[r²SCAN] R8 Si in R-3, Ge substituting for Si (site 2 of 2), 1 in 32: a = 9.441 Å, unit-cell edge length c = 5.666 Å, average bond length at the dopant site (4 nearest neighbors) = 2.431 Å, relative change in mean atomic volume = 0.394 %
[r²SCAN] Pb2SnTiO6 in R3m, indium incorporated on the lead sublattice (In_Pb) (site 2 of 2), site fraction 1/6: a = 5.688 Å, unit-cell edge length c = 14.04 Å, average bond length at the dopant site (3 nearest neighbors) = 2.268 Å, relative change in mean atomic volume = 0.189 %
[GGA-PBE] O3-NaCoO2 in R-3m: a = 2.930 Å, unit-cell edge length c = 15.67 Å [experiment: a = 2.886, c = 15.587 Å (O3-type layered, 300 K, hexagonal setting, synchrotron powder XRD)]
[PBE+D3(BJ)] cadmium dichloride in C2/m, indium incorporated on the cadmium sublattice (In_Cd), site fraction 1/12: a = 6.714 Å, b = 3.876 Å, unit-cell edge length c = 6.241 Å, average bond length at the dopant site (6 nearest neighbors) = 2.769 Å, relative change in mean atomic volume = 1.018 %
[GGA-PBE] CdZnSSe in P3m1: a = 4.108 Å, unit-cell edge length c = 13.59 Å
[GGA-PBEsol] lithium orthothioborate in Pnma: a = 8.073 Å, b = 9.956 Å, unit-cell edge length c = 6.112 Å [experiment: a = 8.15, b = 10.07, c = 6.159 Å (293 K, diffraction, on the paper's own axes)]
[r²SCAN] Ge3C in R3m: a = 3.634 Å, unit-cell edge length c = 72.21 Å
[GGA-PBEsol] HfNb2 in P-3m1: a = 4.702 Å, unit-cell edge length c = 5.844 Å, mass density = 10.81 g/cm^3, average nearest-neighbour interatomic distance = 2.851 Å, minimum atomic pair distance r_min = 2.844 Å
[r²SCAN] hexagonal tungsten silicide, vanadium incorporated on the tungsten sublattice, site fraction 1/9: a = 4.585 Å, unit-cell edge length c = 6.554 Å, average bond length at the dopant site (10 nearest neighbors) = 2.580 Å, relative change in mean atomic volume = -0.686 %
[GGA-PBEsol] Fe3CoPdNi in Cm: a = 7.982 Å, b = 3.606 Å, unit-cell edge length c = 5.086 Å, mass density = 9.318 g/cm^3, average nearest-neighbour interatomic distance = 2.478 Å, angle between the a and c axes of the conventional cell = 107.6 deg
[GGA-PBE] GeSc2Te4 in I-4m2, lead incorporated on the scandium sublattice (Pb_Sc) (site 2 of 2), Pb doping level: 25%: a = 6.041 Å, unit-cell edge length c = 11.85 Å, average bond length at the dopant site (6 nearest neighbors) = 3.170 Å, relative change in mean atomic volume = 4.966 %
[GGA-PBEsol] Ge2Si in F222, arsenic incorporated on the germanium sublattice (As_Ge) (next to 4 Si), -1% biaxial strain in the (110) plane (cubic {100}), 12.5% As substitution: a = 5.551 Å, b = 5.686 Å, unit-cell edge length c = 16.58 Å, average bond length at the dopant site (4 nearest neighbors) = 2.440 Å, relative change in mean atomic volume = 0.634 %
[r²SCAN] aluminium arsenide: a = 5.677 Å, mass density = 3.700 g/cm^3, average nearest-neighbour interatomic distance = 2.458 Å, minimum atomic pair distance r_min = 2.458 Å [experiment: a = 5.64 Å (zincblende (B3)), density = 3.76 g/cm³ (zincblende)]
[GGA-PBE] perovskite calcium manganese oxide in Pnma, nitrogen incorporated on the oxygen sublattice (N_O) (5-fold site), N doping level: 4.17% (remark: not the ground state): a = 5.364 Å, b = 7.502 Å, unit-cell edge length c = 5.302 Å, average bond length at the dopant site (2 nearest neighbors) = 1.825 Å, relative change in mean atomic volume = 0.386 %
[GGA-PBEsol] Rb2MnHgF6 in Fm-3m: a = 9.160 Å, mass density = 4.671 g/cm^3, average nearest-neighbour interatomic distance = 2.207 Å, avg. distance from Rb to its 12 NNs = 3.272 Å
[GGA-PBE] AlB2-type YB2 in P6/mmm, Cl substituting for B, under -1% of biaxial strain in the (0001) plane, 1 in 16: a = 3.263 Å, unit-cell edge length c = 3.948 Å, average bond length at the dopant site (3 nearest neighbors) = 2.403 Å, relative change in mean atomic volume = 1.906 %
[PBE+D3(BJ)] WSSe in R3m: a = 3.220 Å, unit-cell edge length c = 18.62 Å, mass density = 8.784 g/cm^3, average nearest-neighbour interatomic distance = 2.453 Å, average interlayer spacing = 6.208 Å
[GGA-PBEsol] InFe3O6 in R3, mercury incorporated on the indium sublattice (Hg_In), site fraction 1/4: a = 5.124 Å, unit-cell edge length c = 13.79 Å, average bond length at the dopant site (6 nearest neighbors) = 2.403 Å, relative change in mean atomic volume = 0.094 %
[rev-vdW-DF2] MoSn2S6 in C2/m: a = 13.03 Å, b = 3.531 Å, unit-cell edge length c = 8.575 Å, mass density = 4.508 g/cm^3, average nearest-neighbour interatomic distance = 2.485 Å, angle between the a and c axes of the conventional cell = 101.0 deg
[GGA-PBE] Ga3AlP3As in Amm2, lead incorporated on the aluminum sublattice (Pb_Al), site fraction 1/4: a = 3.979 Å, b = 7.936 Å, unit-cell edge length c = 11.23 Å, average bond length at the dopant site (4 nearest neighbors) = 2.704 Å, relative change in mean atomic volume = 3.023 %
[GGA-PBEsol] In5AlN6 in P3m1, sulfur incorporated on the nitrogen sublattice (S_N) (site 6 of 6), site fraction 1/18: a = 3.495 Å, unit-cell edge length c = 17.16 Å, average bond length at the dopant site (4 nearest neighbors) = 2.498 Å, relative change in mean atomic volume = 3.260 %
[GGA-PBEsol] RbCu4S3 in P4/mmm: a = 3.847 Å, unit-cell edge length c = 9.359 Å [experiment: a = 3.928, c = 9.43 Å (KCu4S3 type, single crystal, X-ray diffraction)]
[r²SCAN] Pb4S3Se in Pmmm: a = 4.259 Å, b = 6.032 Å, unit-cell edge length c = 8.526 Å
[GGA-PBE] SnSiGe2 in R3m, boron incorporated on the silicon sublattice (B_Si), site fraction 1/7: a = 4.106 Å, unit-cell edge length c = 20.53 Å, average bond length at the dopant site (4 nearest neighbors) = 2.192 Å, relative change in mean atomic volume = -3.296 %
[r²SCAN] ZrTi2N3 in P-3m1, hafnium incorporated on the zirconium sublattice (Hf_Zr), site fraction 1/4: a = 3.088 Å, unit-cell edge length c = 7.519 Å, average bond length at the dopant site (6 nearest neighbors) = 2.215 Å, relative change in mean atomic volume = -0.323 %
[GGA-PBEsol] Zn2SSe in P-4m2, bismuth incorporated on the selenium sublattice (Bi_Se), 1-in-8 doping, with -0.8% equibiaxial strain parallel to (001): a = 3.857 Å, unit-cell edge length c = 5.655 Å, average bond length at the dopant site (4 nearest neighbors) = 2.599 Å, relative change in mean atomic volume = 1.886 %
[rev-vdW-DF2] WMo3SSe7 in P3m1, tantalum incorporated on the molybdenum sublattice (Ta_Mo) (site 1 of 3), site fraction 1/9: a = 3.301 Å, unit-cell edge length c = 25.79 Å, average bond length at the dopant site (6 nearest neighbors) = 2.519 Å, relative change in mean atomic volume = 0.405 %
[GGA-PBE] MgF2 in Imma, Bi substituting for Mg, 1 in 8: a = 3.970 Å, b = 6.772 Å, unit-cell edge length c = 8.639 Å, average bond length at the dopant site (5 nearest neighbors) = 2.420 Å, relative change in mean atomic volume = 3.925 %
[GGA-PBEsol] WNb3 in Pmmm, -0.8% biaxial epitaxial strain on (100), i.e. {110} referred to the cubic parent cell: a = 3.211 Å, b = 4.538 Å, unit-cell edge length c = 4.623 Å
[GGA-PBEsol] MnCoNi2B2 in Fmm2: a = 4.127 Å, b = 7.165 Å, unit-cell edge length c = 6.944 Å, mass density = 8.181 g/cm^3, average nearest-neighbour interatomic distance = 2.104 Å, minimum atomic pair distance r_min = 2.063 Å
[r²SCAN] TaNbSi4 in P2, aluminum incorporated on the silicon sublattice (Al_Si) (site 1 of 8), Al doping level: 8.33%: a = 4.797 Å, b = 8.308 Å, unit-cell edge length c = 6.608 Å, average bond length at the dopant site (14 nearest neighbors) = 2.861 Å, relative change in mean atomic volume = 1.016 %
[GGA-PBEsol] 413 MAX phase Ti4AlN3, germanium incorporated on the aluminum sublattice (Ge_Al), Ge doping level: 16.7%: a = 2.965 Å, unit-cell edge length c = 23.15 Å, average bond length at the dopant site (12 nearest neighbors) = 2.865 Å, relative change in mean atomic volume = -0.335 %